Simulation summary

LDA (VWN) run on Ru3Ge in Fm-3m, cubic, with the lattice vectors of Fe3Ge finished: magnetic moment = 0.00 Bohr magnetons per atom
optB88-vdW run on Ta2ReS4Se2 in P3m1, trigonal finished: magnetic moment = 0.03 Bohr magnetons per atom
PBEsol run on CrAl in Fd-3m, cubic, +3% (110) biaxial strain finished: magnetic moment = 0.00 Bohr magnetons per atom
PBEsol+SOC run on CaCoCu4O6 in Pmm2, orthorhombic finished: magnetic moment = 0.21 Bohr magnetons per atom
HSE06 run on UGeSe in I4/mmm finished: magnetic moment = 0.71 Bohr magnetons per atom
r2SCAN run on UAl2 in Fd-3m finished: magnetic moment = 0.99 Bohr magnetons per atom
LDA+SOC run on VFe in P4/nmm finished: magnetic moment = 0.71 Bohr magnetons per atom [measured: VFe (Pm-3m): saturation moment per atom = 0.41 μB (saturation magnetisation)]
LDA run on Fe5Al3 in Cmmm, orthorhombic finished: magnetic moment = 0.39 Bohr magnetons per atom
PBEsol run on Mn3FeGe2F12 in C2, on the lattice of Mn3FeSn2F12 finished: magnetic moment = 1.06 Bohr magnetons per atom
HSE06+D3(BJ) run on Ta2CrS6 in P-31m finished: magnetic moment = 0.22 Bohr magnetons per atom
PBEsol+SOC run on Pr2Zr2O5S2 in I4/mmm, tetragonal finished: magnetic moment = 0.36 Bohr magnetons per atom
r2SCAN run on MnFe3Co3Ni in P4mm, tetragonal finished: magnetic moment = 2.32 Bohr magnetons per atom
TASK run on PuRh2Si2 in I4/mmm, +3% biaxial strain in the (100) plane (remark: not the ground state) finished: magnetic moment = 1.16 Bohr magnetons per atom
HSE06 run on CdMnGe in P4/nmm, tetragonal finished: magnetic moment = 0.00 Bohr magnetons per atom
PBE0-1/3 run on RbCrSe2O8 in P-3, trigonal, ↑↑↓ spin order finished: magnetic moment = 0.08 Bohr magnetons per atom
PBEsol run on Sr2UCu2S5 in C2/m, monoclinic, ε = +3% along [001], all other strain components zero finished: magnetic moment = 0.20 Bohr magnetons per atom
mBEEF run on ReRh5Ni2 in I4/mmm, tetragonal finished: magnetic moment = 0.23 Bohr magnetons per atom
HSE12s run on NiPt2Cu3 in Pmmm, orthorhombic finished: magnetic moment = 0.29 Bohr magnetons per atom
WC run on Ti4MnAu3 in P4/mmm (remark: doubtful) finished: magnetic moment = 0.22 Bohr magnetons per atom
AM05 run on KNaMnH6 in P42/mmc, tetragonal finished: magnetic moment = 0.33 Bohr magnetons per atom
r2SCAN run on TiWMoCo in Imm2, orthorhombic, +1% [010] uniaxial strain finished: magnetic moment = 0.36 Bohr magnetons per atom
BLYP run on TiCrAs2 in Pmc21, orthorhombic finished: magnetic moment = 0.50 Bohr magnetons per atom
HSE06 run on CoSnF6 in I4/m, tetragonal, FM spin arrangement finished: magnetic moment = 0.38 Bohr magnetons per atom
PBEsol run on Cu2ZnTiS2Se2 in Ama2 finished: magnetic moment = 0.03 Bohr magnetons per atom
AM05+SOC run on orthorhombic MnCoSi in Pnma, orthorhombic finished: magnetic moment = 1.09 Bohr magnetons per atom
rev-vdW-DF2+SOC run on CrMn3Te8 in R-3m finished: magnetic moment = 0.92 Bohr magnetons per atom
HSE06 run on Co2Ag3Ir3 in Amm2, orthorhombic finished: magnetic moment = 0.94 Bohr magnetons per atom
MN15-L run on FeAlSn in I4mm, tetragonal finished: magnetic moment = 0.44 Bohr magnetons per atom
rMS-RPBEl run on GdNdO2 in R-3m, rhombohedral finished: magnetic moment = 2.63 Bohr magnetons per atom
mBEEF run on VMo2TaSe8 in P3m1, trigonal, -0.75% [11-20] uniaxial strain finished: magnetic moment = 0.14 Bohr magnetons per atom
LDA run on Ag2MoBr6 in R-3, +1% uniaxial strain along [11-20], other dimensions held finished: magnetic moment = 0.22 Bohr magnetons per atom
LDA run on Fe3Ge in Fm-3m, cubic, FM spin arrangement finished: magnetic moment = 1.28 Bohr magnetons per atom [measured: Fe3Ge (Fm-3m): saturation moment per atom = 1.323 μB (saturation magnetisation)]